Q: What does HSE06 give for Pb2Ag2ZrCa (space group P-62m) (pressurized to 2 GPa)?
A: The theoretical minimum direct band gap is 0.274 eV.

Task: estimate the PET-OMat-S (machine-learned potential) result for ordered VGe0.5Sn0.5 (space group P3m1).
Answer: elastic stiffness constant C11 70.20 GPa, elastic stiffness constant C12 103.7 GPa, elastic stiffness constant C13 72.24 GPa, elastic stiffness constant C33 240.5 GPa and elastic stiffness constant C44 57.85 GPa

Task: estimate the HSE06 result for SrSc2HfO6 (space group R32).
Answer: theoretical minimum direct band gap 4.470 eV

Task: estimate the PBE result for VTaCN (space group R3m).
Answer: volume 10.0 Å³/atom

Task: estimate the PBE result for NbP (space group I41md) (-1.5% biaxial strain in the (100) plane) (remark: without LO-TO splitting).
Answer: maximum zone-center phonon frequency (no LO-TO splitting) 391 1/cm
Experimentally, unstrained NbP (non-centrosymmetric body-centred tetragonal (NbAs type), I41md) has a highest zone-centre phonon of 389.2 cm⁻¹ (single crystal, 300 K, polarized micro-Raman).

Q: What does HSE06@PBE give for lead metastannate (space group Pm-3m) (pressurized to 10 GPa)?
A: The theoretical minimum direct band gap is 4.128 eV.
In the lab, PbSnO3 (Fd-3m) at ambient pressure shows a band gap of 2.8 eV (powder, UV-vis diffuse reflectance).

Q: What does PBE+D3 give for rock-salt RbBr (space group Fm-3m)?
A: The electron effective mass is 0.38 m₀.

Task: estimate the PBE result for omega-zirconium (space group P6/mmm).
Answer: electronic density of states near the Fermi level (within about 0.2 eV) 0.945 states/eV per atom

Task: estimate the LDA result for Na6CS (space group Pmmm) (pressurized to 1.5 GPa).
Answer: electronic density of states near the Fermi level (within about 0.2 eV) 0.299 states/eV per atom

Task: estimate the PBEsol result for Cd3SrF8 (space group Pm-3m) (pressurized to 2 GPa).
Answer: static relative permittivity 7.7

Q: What does rev-vdW-DF2 give for Mo7Ta (space group C2/m) (pressurized to 16 GPa)?
A: The electronic density of states near the Fermi level (within about 0.2 eV) is 0.552 states/eV per atom.

Q: What does PBE0@PBE give for WSnNa6O8 (space group P2)?
A: The theoretical electronic band gap is 5.23 eV.

Task: estimate the PBE result for PtSnSe (space group P213).
Answer: ΔEf -0.56 eV atom⁻¹

Task: estimate the PET-OMAD-S (machine-learned potential) result for ordered Zr0.25Ti0.75Si (space group Pmmm).
Answer: volume 15.0 Å³/atom

Task: estimate the PBE result for ordered Sn0.5Ge0.5 (space group Cm).
Answer: electronic density of states near the Fermi level (within about 0.2 eV) 0.432 states/eV per atom

Q: What does LDA give for GaInCu2O4 (space group P2/m)?
A: The volume is 11.9 Å³/atom.

Q: What does LDA give for gamma-Zn3P2O8 ([010] axis strained uniaxially by +2%)?
A: The electron effective mass is 0.42 m₀.

Q: What does PBE give for C40 chromium disilicide (-0.75% (0001) biaxial strain)?
A: The a is 4.380 Å, the c is 6.397 Å, the density ρ is 5.070 g/cm^3, the average nearest-neighbor distance ⟨dNN⟩ is 2.478 Å, the shortest Cr–neighbor distance in the first coordination shell is 2.480 Å and the longest Cr bond length in the first coordination shell is 2.533 Å.
Experimentally, unstrained CrSi2 (C40, P6222) has a = 4.42, c = 6.35 Å. Experimentally, unstrained CrSi2 (P6222) has a density of 5 g/cm³ (300 K).

Task: estimate the LDA result for GaAg4V2Si (space group R-3m) (remark: doubtful: it includes the strain energy of another functional's geometry).
Answer: ΔEf 0.36 eV atom⁻¹

Q: What does PET-OMat-S (machine-learned potential) give for CuAgIr (space group P3m1)?
A: The wavenumber of the lowest-lying optical phonon at the Brillouin zone centre (negative if imaginary) is 65.33 1/cm.

Task: estimate the LDA result for In3Cu5O4 (space group Pm) (at 4.5 GPa) (remark: doubtful: the gap is so narrow that the bands may be crossed or inverted).
Answer: theoretical minimum direct band gap 0.023 eV

Task: estimate the PBE+D3(BJ) result for ReSTe (space group P-3m1).
Answer: bulk elastic modulus 55 GPa

Q: What does PBE give for NbFeCaBaO6 (space group F-43m) (cell parameters taken from SrCaFeNbO6) (remark: doubtful)?
A: The electronic density of states near the Fermi level (within about 0.2 eV) is 0.491 states/eV per atom and the spin polarization P close to the Fermi level is -31.06 %.

Task: estimate the MACE-MPA-0 (machine-learned potential) result for Mg3Cu4O7 (space group R3m).
Answer: wavenumber of the lowest-lying optical phonon at the Brillouin zone centre (negative if imaginary) 30.75 1/cm

Task: estimate the PBEsol result for Hf3GeO8 (space group Pmm2).
Answer: ΔEf -3.08 eV atom⁻¹

Task: estimate the HSE06 result for BiMn2Cl (space group P-6m2).
Answer: theoretical minimum direct band gap 0.291 eV and largest atomic spin magnetic moment 4.383 μ_B

Q: What does PBE+U give for Li6SbFe5O12 (space group C2)?
A: The ΔEf is -1.96 eV atom⁻¹.

Task: estimate the PBE+D3(BJ) result for potassium hexachloroniobate(V) (space group F-43m).
Answer: average high-frequency dielectric constant 3.371, isotropically averaged refractive index n(λ → ∞) 1.836 and double refraction (ne − no) 0.000

Q: What does PBEsol give for AlGa2InSb4 (space group Pmm2) (pressurized to 4 GPa)?
A: The theoretical minimum direct band gap is 0.547 eV.

Task: estimate the PBE result for Sc3In2N5 (space group I4/mmm) (+1.5% biaxial strain in the (001) plane, other dimensions held).
Answer: wavenumber of the lowest-lying optical phonon at the Brillouin zone centre (negative if imaginary) 92.96 1/cm

Task: estimate the PBE result for B2 RuAl (space group Pm-3m).
Answer: electronic density of states near the Fermi level (within about 0.2 eV) 0.801 states/eV per atom, average Fermi velocity 5.530 10⁵ m/s, Voigt–Reuss–Hill shear modulus 107.0 GPa, Hill Young's modulus EH 272.8 GPa, elastic stiffness constant C11 315.9 GPa and elastic stiffness constant C12 144.4 GPa
In experiments on it, the shear modulus is 106 GPa (polycrystal, experimental column of Table 8) and the Young's modulus is 271 GPa (polycrystal, experimental column of Table 8).

Q: What does LDA give for NiPt2TiSi4 (space group Pm)?
A: The electronic density of states near the Fermi level (within about 0.2 eV) is 0.585 states/eV per atom.